DFT results

| crystal | symmetry | measured | method | remark | heat of formation [eV per atom] |
|---|---|---|---|---|---|
| tetragonal Sr2HfSnO6 | P4/mcc | - | MACE-MPA-0 (machine-learned potential) | - | -2.96 |
| MgS | F-43m | MgS (niningerite, Fm-3m): formation enthalpy = -348 kJ/mol, or -1.8 eV/atom (298.15 K) | SCAN | - | -1.67 |
| AuIn4 | I4/mmm | - | DFT-LDA | doubtful: it includes the strain energy of another functional's geometry | -0.04 |
| MgGe2PbO5 | P3m1 | - | vdW-DF-cx | doubtful: it includes the strain energy of another functional's geometry | -1.25 |
| tetragonal NaAg2PS4 | I-42m | - | RPBE | doubtful: it includes the strain energy of another functional's geometry | -0.33 |
| In7P2As5 | R3m | - | DFT (PBE) | - | -0.23 |
| orthorhombic Au3Pd | Pmmn | Au3Pd (alloy, Fm-3m): formation enthalpy = -32 kJ/mol (298 K, direct reaction calorimetry) | DFT (PBEsol) | - | -0.07 |
| tetragonal MgSnO2 | P4mm | - | DFT (PBE) | doubtful: it includes the strain energy of another functional's geometry | -1.73 |